DFT-PBEsol gives NbVB (#139) an atomic volume of 11.8 Å^3/atom.

DFT (r2SCAN) gives TiPt2Al (#123) an atomic volume of 14.8 Å^3/atom.

DFT (r2SCAN) predicts that Mg4AgGa5 (#123) has an atomic volume of 18.0 Å^3/atom.

PET-OMat-S (machine-learned potential) predicts that Ba3SrPt3 (#148) has an atomic volume of 35.3 Å^3/atom.

DFT-PBEsol predicts that AgSnSiP3 (#1) has an atomic volume of 21.6 Å^3/atom.

DFT-PBEsol gives GaAl5 (#187) an atomic volume of 16.5 Å^3/atom.

DFT (r2SCAN) gives ScHfZrAl3 (#44) an atomic volume of 19.0 Å^3/atom.

DFT (r2SCAN) gives Sr2Zn2BiAsF2 (#74) an atomic volume of 21.1 Å^3/atom.

SevenNet-l3i5 (machine-learned potential) gives NpS (Fm-3m) an atomic volume of 21.1 Å^3/atom.

DFT (r2SCAN) gives Ca2H3F (Pmc21) an atomic volume of 12.3 Å^3/atom.

HSEsol predicts that Pd2AgAuZn (#63) has an atomic volume of 15.1 Å^3/atom.

DFT-PBEsol predicts that NiTi2O5 (#63) has an atomic volume of 11.1 Å^3/atom.

MACE-MPA-0 (machine-learned potential) gives V2WSi6 (#21) an atomic volume of 12.9 Å^3/atom.

DFT-PBEsol gives Hf3Zr3GaSb2 (#189) an atomic volume of 20.9 Å^3/atom.

SevenNet-l3i5 (machine-learned potential) predicts that MnSeO4 (#63) has an atomic volume of 13.9 Å^3/atom. In experiments on MnSeO4 (Pnma), the volume is 13.39 Å³/atom (diffraction).

PET-OMat-S (machine-learned potential) predicts that NiAsO4 (#109) has an atomic volume of 9.9 Å^3/atom.

hybrid DFT (HSE06) gives K2O (#136) an atomic volume of 26.0 Å^3/atom. Measurements on K2O (Fm-3m) find a volume of 22.22 Å³/atom (diffraction).

DFT (r2SCAN) gives HfTi3Si4 (Pmc21) an atomic volume of 15.3 Å^3/atom.

DFT (r2SCAN) predicts that Cr3Co5 (#65) (remark: doubtful) has an atomic volume of 11.6 Å^3/atom.

PET-OMat-S (machine-learned potential) gives Sc4Ni5Zn (#123) an atomic volume of 15.1 Å^3/atom.

DFT-PBEsol gives CeAu2Ge2 (Fmmm) an atomic volume of 19.9 Å^3/atom.

hybrid DFT (HSE06) predicts that Al8C2S3O5 (#1) has an atomic volume of 14.5 Å^3/atom.

DFT (r2SCAN) gives ScZnIn (#189) an atomic volume of 19.7 Å^3/atom.

MS1 predicts that FrRbK2Br2Cl2 (P2/m) has an atomic volume of 39.7 Å^3/atom.